rev-vdW-DF2 run on WHf3Se8 (Pmm2), P substituting for Se (site 4 of 4), 1 in 16 finished: mean density of states in a window of roughly ±0.4 eV centred on EF = 0.418 states/eV per atom
HSE03 run on monoclinic MgZnCd₄O₆ (#8) finished: calculated band gap = 1.6 eV
SevenNet-l3i5 (machine-learned potential) run on Ni3In2Bi2 (C2/m) (remark: without LO-TO splitting) finished: top zone-centre optical mode = 195 1/cm
PBE+D3 run on massicot (lead(II) oxide) finished: average electron effective mass = 0.30 m0
DFT (PBEsol) run on WMo3S5Se3 (Pm), neutral Se vacancy (next to 2 Mo and 1 W), 24-atom cell, from the pure elements (remark: doubtful: it includes the strain energy of another functional's geometry) finished: ΔEf = 2.8 eV
RPBE run on tetragonal CuO (cupric oxide) (#131) finished: mean density of states in a window of roughly ±0.2 eV centred on EF = 0.554 states/eV per atom, avg. Fermi velocity vF = 2.984 10⁵ m/s
DFT (LDA) run on orthorhombic NiCo₂Si₆ (#71), (100)-oriented surface, 3.8-Å-thick slab finished: calculated band gap = 0.0 eV
PBE+D3(BJ) run on monoclinic Hf₂TiS₆ (#12) finished: length of lattice vector a = 12.90 Å, b = 3.528 Å, unit-cell parameter c = 8.331 Å
rSCAN run on rhombohedral MoSTe (#160), nanosheet, 1L (remark: doubtful) finished: ionization potential (IP) = 6.1 eV
DFT (PBEsol) run on rhombohedral CoFe (#166), (101̄0)-oriented surface, 5.0-Å-thick slab finished: electron spin polarization in an energy window around EF = -66.13 %, max. atomic spin moment ms = 2.791 μB
DFT (PBEsol) run on trigonal Si₂CGe (#156), (112̄0)-oriented surface, 6.8-Å-thick slab finished: E_surf = 0.4 J m⁻²
GFN1-xTB (tight binding) run on Pt3TeSSe4 (Cm) finished: mean density of states in a window of roughly ±0.4 eV centred on EF = 0.188 states/eV per atom, maximum phonon frequency at Γ (simulation cell) = 316.2 1/cm
DFT (PBE) run on manganese aluminate spinel, neutral vacant aluminum site (Va_Al), calculated in a cell of 28 atoms (remark: doubtful) finished: M_tot per cell = 0.002 μB, max. atomic spin moment ms = 3.826 μB
DFT (LDA) run on trigonal Bi₂Se (#164), chlorine on the selenium site (Cl_Se) (6-fold site), sublattice concentration 1/12 finished: substitutional energy = -1.4 eV
PET-OMat-S (machine-learned potential) run on orthorhombic AgCuAs₂S₂ (#31), (100)-oriented surface, 3.8-Å-thick slab finished: E_surf = 0.2 J m⁻²
DFT (PBE) run on hexagonal Ni₂Ge (dinickel germanide) (#194) finished: mean density of states in a window of roughly ±0.2 eV centred on EF = 0.631 states/eV per atom
HSE06@PBE run on AlBNAs (R3m) finished: calculated Eg (direct) = 1.400 eV
PBE+D3(BJ) run on monoclinic TaSn₂S₅Se (#8) finished: length of lattice vector a = 6.429 Å, b = 11.03 Å, unit-cell parameter c = 5.814 Å, D_calc = 5.296 g/cm³, average nearest-neighbor distance = 2.492 Å, cell angle beta (conventional cell) = 90.49 °
WC run on SnPbSe2, sheet finished: calculated band gap = 0.8 eV
DFT (PBE) run on monoclinic CoNiAl₂ (#4), (001)-oriented surface, 13.7-Å-thick slab (remark: doubtful: it includes the strain energy of another functional's geometry) finished: E_surf = 2.4 J m⁻²
HSE06@PBE run on tetragonal In₃P₂As (#119), (100)-oriented surface, 6.4-Å-thick slab finished: calculated Eg (direct) = 1.568 eV
MACE-MPA-0 (machine-learned potential) run on monoclinic Sc₂Nb₂Al₃GaSb₄ (#8) finished: enthalpy of formation = -0.3 eV per atom
DFT (PBE) run on PbFCl-type barium hydride chloride, (100)-oriented surface, 6.5-Å-thick slab finished: E_vac − E_CBM = 1.3 eV
rVV10 run on tetragonal ordered Mg₀.₂₅Zn₀.₇₅O (#121), gallium on the zinc site (Ga_Zn) (site 1 of 2), sublattice concentration 1/12 finished: calculated maximum gap around the Fermi energy = 1.119 eV, calculated gap between the highest occupied and lowest unoccupied levels = 0.000 eV; vs measured: Mg0.25Zn0.75O (alloy, wurtzite, P63mc): band gap = 3.8 eV (film, 300 K, optical absorption)
DFT (PBE) run on trigonal BaAg₂S₂ (#164) finished: enthalpy of formation = -0.9 eV per atom
r2SCAN+rVV10 run on SnPtS2Se2 (P2/m), sheet, 1 layer finished: calculated band gap = 1.4 eV
DFT (PBEsol) run on orthorhombic BaSrCuO₃ (#44), (010)-oriented surface, 6.0-Å-thick slab finished: work function = 3.3 eV
DFT (PBEsol) run on gray antimony (Sb), neutral vacancy (Va_Sb), relative to the pure elements, supercell of 32 atoms finished: ΔEf = 1.5 eV; vs measured: Sb (rhombohedral, R-3m): vacancy formation energy = 1.4 eV
PET-OMat-S+D3(BJ) (machine-learned potential) run on zinc-blende GaAs (F-43m) finished: bulk modulus = 66 GPa; vs measured: bulk modulus = 75 GPa (cubic)
DFT (PBE) run on monoclinic AuAlAsBr (#9), (010)-oriented surface, 18.2-Å-thick slab finished: calculated band gap = 1.7 eV
r2SCAN+rVV10 run on Co3B (Pnma), (001) surface, 6.5 Å film finished: mean density of states in a window of roughly ±0.2 eV centred on EF = 0.734 states/eV per atom, electron spin polarization in an energy window around EF = -57.36 %, max. atomic spin moment ms = 1.811 μB
DFT (PBEsol) run on rhombohedral Li₄CaCdGe₂ (#166), scandium on the calcium site (Sc_Ca), sublattice concentration 1/4 (remark: doubtful: it includes the strain energy of another functional's geometry) finished: substitutional energy = 0.0 eV